phenacite-type trigermanium tetranitride by PET-OMAD-S+D3(BJ) (machine-learned potential) => average volume per atom 12.2 A^3/atom
Sn2ZrTiS8 (P2/m) by PBE+D3(BJ) => average volume per atom 21.3 A^3/atom
Sc2O2Se (I4/mmm, #139) by MACE-MPA-0 (machine-learned potential) => average volume per atom 14.9 A^3/atom
rock-salt indium monophosphide by r²SCAN => average volume per atom 20.7 A^3/atom [observed: InP (F-43m): volume 25.03 Å³/atom (diffraction)]
TiBiAlRuO6 (R3, #146) by MACE-MPA-0 (machine-learned potential) => average volume per atom 11.5 A^3/atom
rock-salt ZrN (Fm-3m) by GGA-PBE => average volume per atom 12.1 A^3/atom [observed: volume 11.99 Å³/atom (diffraction)]
Cu6In3AlGa2O12 (P-31m, #162) by BLYP => average volume per atom 13.3 A^3/atom
alpha-alane (aluminum trihydride) by GGA-PBEsol => average volume per atom 7.9 A^3/atom [observed: AlH3 (Pnnm): volume 9.52 Å³/atom (293 K, diffraction)]
chalcopyrite AISe by GGA-PBEsol => average volume per atom 27.3 A^3/atom [observed: volume 27.00 Å³/atom (diffraction)]
CaWO4 (calcium wolframate) (I4_1/amd, #141) by SevenNet-0 (machine-learned potential) => average volume per atom 15.8 A^3/atom [observed: CaWO4 (I41/a): volume 13.04 Å³/atom (298 K, diffraction)]
Zr2SSe2Te (Pm, #6) by PBE+D3(BJ) => average volume per atom 25.2 A^3/atom
Sr2Pd3Pt (R-3m, #166) by PET-OMat-S (machine-learned potential) => average volume per atom 20.7 A^3/atom
Lu2Si2O7 (C2/m) by GGA-PBE => average volume per atom 13.0 A^3/atom [observed: volume 12.51 Å³/atom (293 K, diffraction)]
K2AlInTe4 (I-42m, #121) by PBE+D3(BJ) => average volume per atom 32.4 A^3/atom
TiNbB2 (Amm2) by GGA-PBE => average volume per atom 11.0 A^3/atom
NiPd (R-3m) by MEAM (force field) => average volume per atom 13.2 A^3/atom
Al3Ni (Pm-3m, #221) by MACE-MPA-0 (machine-learned potential) => average volume per atom 13.8 A^3/atom
CuAs2 (Pnnm) by GGA-PBE => average volume per atom 18.4 A^3/atom
Sc3CdC (Pm-3m, #221) by SevenNet-l3i5 (machine-learned potential) => average volume per atom 19.0 A^3/atom
In4AlGaSb6 (Pm, #6) by r²SCAN => average volume per atom 33.1 A^3/atom
RbReN2F2 (C2/c, #15) by GGA-PBEsol => average volume per atom 16.8 A^3/atom
InAlN2 (Pm, #6) by SevenNet-0 (machine-learned potential) => average volume per atom 13.2 A^3/atom
FeCoMnNi (P4mm, #99) by GGA-PBE => average volume per atom 11.9 A^3/atom
GaAlO3 (R32, #155) by GGA-PBEsol => average volume per atom 9.3 A^3/atom